Calculated properties

Formula	Symmetry	Case	Functional	Remark	Result	experimental value
TiCoLa2O6	P4/mmm	-	RPBE	-	density of states within about 0.2 eV of the Fermi level 0.133 states/eV per atom; spin polarisation near the Fermi level 27.48 %	-
GaAgK2F6	Fm-3m	-	PBEsol	-	density 3.986 g/cm³; mean distance to the nearest neighbour 2.171 Å; lattice constant a 8.509 Å; mean distance from the Ga site to its 6 nearest neighbours 1.903 Å	-
HfZr2O6	I4/mmm	at 6 GPa	BLYP	-	volume 11.1 Å³ per atom	-
Zn2CaP2	P-3m1	-1% biaxial strain in the (0001) plane	PET-MAD-S 1.6 (machine-learned potential)	-	volume 18.8 Å³ per atom	unstrained Zn2CaP2 (P-3m1): volume 19.31 Å³/atom (diffraction)
Zr2TiPtSi4	Pm	-	SCAN	-	density of states within about 0.2 eV of the Fermi level 0.440 states/eV per atom	-
AlGaAs2	P3m1	-	PBEsol	-	volume 23.0 Å³ per atom	-
InGaCu2Se4	I-4	+2.4% biaxial strain in the (001) plane, other dimensions held	r²SCAN	doubtful: it includes the strain energy of another functional's geometry	energy relative to the unstrained cell 3.244 meV/atom	-
W2S3Se	-	ultrathin sheet	PBE	doubtful	ionization energy 5.63 eV	-